First-principles data

Ag2CdGeSe4 [I-42m]; PBE; B0 47 GPa
rhombohedral ordered Mg0.75Zn0.25O [R-3m, no. 166], +0.5% axial strain in the [11-20] direction; r2SCAN; mean atomic volume 9.4 Å3/atom
B2 LuIr, under biaxial strain of +0.5% in the (001) plane; r2SCAN; mean atomic volume 18.8 Å3/atom; vs expt.: unstrained LuIr (Pm-3m): volume = 18.46 Å³/atom (diffraction)
monoclinic indium yttrium aluminum nitride (InYAl2N4) [Cm, no. 8]; PET-OMAD-S (machine-learned potential); mean atomic volume 13.5 Å3/atom
hexagonal palladium bismuth antimonide (Pd2BiSb) [P-6m2, no. 187]; PBEsol; electronic density of states near the Fermi level (within about 0.2 eV) 0.485 states/eV per atom; mean Fermi velocity ⟨vF⟩ 7.814 10⁵ m/s
tetragonal barium niobium titanium oxide (Ba2NbTiO6) [P4/mmm, no. 123]; MACE-MPA-0 (machine-learned potential) (remark: without LO-TO splitting); highest phonon wavenumber at q = 0 (without LO–TO splitting) 464 cm^-1
cubic lanthanum [Im-3m, no. 229]; PBEsol; mean atomic volume 34.7 Å3/atom; vs expt.: La (Fm-3m): volume = 37.30 Å³/atom (diffraction)
monoclinic Bi2SbGaTe6 [Cm, no. 8], (100) plane strained biaxially by +1.5%, remaining dimensions unchanged; rev-vdW-DF2; strain energy 3.401 meV per atom; mean biaxial stress (tension positive) 1.131 GPa
triclinic Ge2HfSiN4O2 [P1, no. 1]; HSE06@PBE; calculated minimum vertical band gap 4.264 eV
tetragonal TiSi5N8 [I-4, no. 82], 9 GPa; LDA; lattice constant a 6.461 Å; lattice constant c 6.393 Å; mass per unit volume 3.737 g/cm3; mean nearest-neighbour distance 1.724 Å; shortest Si–neighbor distance in the first coordination shell 1.699 Å; largest Si–ligand distance in the first coordination shell 1.745 Å
CuBeN [P21/c]; PET-MAD-S 1.6 (machine-learned potential); lowest zone-center optical phonon frequency (negative if imaginary) 79.31 cm^-1
monoclinic HfSi5Ge5C [Cm, no. 8]; PET-OMAD-S (machine-learned potential); lowest zone-center optical phonon frequency (negative if imaginary) 58.74 cm^-1
Cu3PS4 [Pm], -0.8% biaxial strain in the (001) plane; PET-OMAD-S (machine-learned potential); strain energy 0.916 meV per atom; mean biaxial stress (tension positive) -1.131 GPa
orthorhombic intermetallic MnFePtNi9 [Amm2, no. 38], (001) plane strained biaxially by +2.4%, remaining dimensions unchanged; PBEsol; mean nearest-neighbour distance 2.468 Å; shortest Pt–neighbor distance in the first coordination shell 2.537 Å; largest Pt–ligand distance in the first coordination shell 2.583 Å
monoclinic vanadium platinum selenide (VPtSe4) [C2/m, no. 12]; RPBE (remark: doubtful: it includes the strain energy of another functional's geometry); E_form -0.36 eV atom⁻¹
hexagonal gallium aluminum nitride (Ga2AlN3) [P6_3mc, no. 186]; PET-OMat-S+D3(BJ) (machine-learned potential); total energy minus that of the P3m1 configuration in which 33% of pairs are unlike 0.086 meV per atom
CdHgSeTe [Pmm2], +5.4% shear strain between [001] and [010]; SevenNet-0 (machine-learned potential); strain energy 4.155 meV per atom; σ_shear 0.749 GPa
tetragonal pentamolybdenum trisilicide [I4/mcm, no. 140], under biaxial strain of +4.5% in the (110) plane; PBEsol; mean atomic volume 14.9 Å3/atom; vs expt.: unstrained Mo5Si3 (I4/mcm): volume = 14.17 Å³/atom (diffraction)
monoclinic manganese bromide [C2/m, no. 12], 1 GPa; rev-vdW-DF2; largest Br–ligand distance in the first coordination shell 2.669 Å; dilatation ΔV/V -4.123 %
rhombohedral CuAlSSe [R3m, no. 160]; PET-MAD-S 1.6 (machine-learned potential) (remark: without LO-TO splitting); highest phonon wavenumber at q = 0 (without LO–TO splitting) 518 cm^-1
B2 ZrRu, under biaxial strain of +1.2% in the (001) plane; PBE; mean atomic volume 17.8 Å3/atom; vs expt.: unstrained ZrRu (Pm-3m): volume = 17.16 Å³/atom (diffraction)
orthorhombic vanadium niobium selenide (VNbSe4) [Cmmm, no. 65], under biaxial strain of -2% in the (001) plane; PBEsol; lattice constant a 8.496 Å; lattice constant b 8.559 Å; lattice constant c 3.414 Å; mass per unit volume 6.149 g/cm3; mean nearest-neighbour distance 2.435 Å; shortest V–neighbor distance in the first coordination shell 2.408 Å
trigonal ordered In0.75Ga0.25Se [P3m1, no. 156], (0001) plane strained biaxially by +2%, remaining dimensions unchanged; PBE+D3(BJ); strain energy 5.273 meV per atom; mean biaxial stress (tension positive) 1.638 GPa
cubic zirconium dioxide; SevenNet-l3i5 (machine-learned potential); polycrystalline longitudinal elastic wave velocity vl 7.712 km s⁻¹; shear sound speed (polycrystalline) 3.947 km s⁻¹; θD from the mean sound velocity 585.3 K; vs expt.: ZrO2 (phase not stated): longitudinal speed of sound = 7020 m/s (ceramic, sample density 5.70 g/cm3), transverse speed of sound = 3660 m/s (ceramic, sample density 5.70 g/cm3)
SbFeO3 [R3m], +4.5% uniaxial strain along [1-100]; LDA; mean atomic volume 11.4 Å3/atom
rhombohedral indium gallium aluminum nitride (In5GaAlN7) [R3m, no. 160]; PBE; C44 50.36 GPa
tetragonal strontium zirconium ruthenium oxide (Sr3ZrRuO7) [I4mm, no. 107], 4 GPa; r2SCAN+D3(BJ); mean atomic volume 13.6 Å3/atom
wurtzite indium(III) nitride, uniaxial [0001] strain of +2.4%, laterally clamped; HSEsol; calculated minimum vertical band gap 0.526 eV; vs expt.: unstrained InN (P63mc): band gap = 0.7 eV (photoluminescence)
high quartz (silicon dioxide), uniaxial [1-100] strain of +4.5%, laterally clamped; BKS (force field); strain energy 20.68 meV per atom; longitudinal stress in uniaxial tension (+) or compression (−) 10.63 GPa
scandium aluminate perovskite, -1.5% axial strain in the [001] direction; MACE-MPA-0 (machine-learned potential); mean atomic volume 9.5 Å3/atom; vs expt.: unstrained ScAlO3 (Pnma): volume = 9.30 Å³/atom (293 K, diffraction)
As6SSe4Te4, two-dimensional (2D) nanosheet; WC (remark: doubtful); ionization potential (IP) 5.27 eV
cubic ordered Sn0.75Si0.25C [P-43m, no. 215], (001) plane strained biaxially by +1%, remaining dimensions unchanged; PBEsol (remark: doubtful: the k-points may have missed a band edge, or a crossing of bands); CBM effective mass 0.46 m0